Crystal & Space group & Case & Method & Remark & Result & experiment \\
\hline
Ga3Al4N7 & R3m & - & DFT-HSE06 & - & theoretical widest gap near the Fermi level 4.158 eV; theoretical gap between filled and empty levels 4.158 eV & - \\
W4MoS10 & R3m & - & optPBE-vdW & - & theoretical widest gap near the Fermi level 0.832 eV; theoretical gap between filled and empty levels 0.832 eV & - \\
beta-Y2Si2O7 & C2/m & Sc substituting for Y, 16.7% Sc & DFT-HSE06 & - & theoretical widest gap near the Fermi level 6.668 eV; theoretical gap between filled and empty levels 6.668 eV & - \\
ScHf2NbO8 & C2 & F substituting for O (4-fold site), 1 in 16 & DFT-HSE06 & - & theoretical widest gap near the Fermi level 2.883 eV; theoretical gap between filled and empty levels 1.622 eV; net spin moment of the cell 1 μB & - \\
glaserite-type Rb3LuP2O8 & - & - & DD-RSH-CAM & - & theoretical widest gap near the Fermi level 9.119 eV; theoretical gap between filled and empty levels 9.119 eV & - \\
CuSiO3 & Pmma & Ge substituting for O (2-fold site), 1 in 24 & r2SCAN0 & not the ground state & theoretical widest gap near the Fermi level 3.134 eV; theoretical gap between filled and empty levels 3.134 eV; net spin moment of the cell 8 μB; largest spin moment on one atom 0.784 μB & undoped CuSiO3 (dehydrated dioptase, R-3): band gap 3.52 eV (powder, 300 K, UV-VIS reflectance) \\
SbTeCl & - & neutral point defect Te(Cl) in a sheet, 36-atom cell & HSE06+D3(BJ) & - & theoretical widest gap near the Fermi level 1.361 eV; net spin moment of the cell 1 μB; largest spin moment on one atom 0.232 μB & - \\
Al3P2Sb & #119 & point defect Ge(Al) (next to 2 P and 2 Sb), 1 in 15 & DFT-HSE06 & - & theoretical widest gap near the Fermi level 0.848 eV; theoretical gap between filled and empty levels 0.275 eV; net spin moment of the cell 1 μB; largest spin moment on one atom 0.133 μB & - \\
AgCu3In4Te8 & #1 & point defect Pb(Cu) (site 1 of 3), 1 in 6 & DFT-PBEsol & - & theoretical widest gap near the Fermi level 0.233 eV; theoretical gap between filled and empty levels 0.000 eV & - \\
Cd2Zn4S5Se & #6 & - & DD-RSH-CAM & - & theoretical widest gap near the Fermi level 3.155 eV; theoretical gap between filled and empty levels 3.155 eV & - \\
zirconium vanadate (ZrV2O7) & #205 & point defect W(Zr), 1 in 4 & DFT-HSE06 & doubtful: the moment doesn't fit the electron count, so bands are partly filled on this k-mesh & theoretical widest gap near the Fermi level 3.276 eV; theoretical gap between filled and empty levels 0.000 eV; net spin moment of the cell 0.500 μB; largest spin moment on one atom 0.181 μB & undoped ZrV2O7 (Pa-3): optical gap 2.05 eV (ceramic, 298 K, UV-vis absorption) \\
Mg3CdZn3O7 & #8 & neutral point defect Va(Zn) (site 2 of 3), 28-atom cell & vdW-DF2 & - & theoretical widest gap near the Fermi level 1.376 eV; theoretical gap between filled and empty levels 0.000 eV & - \\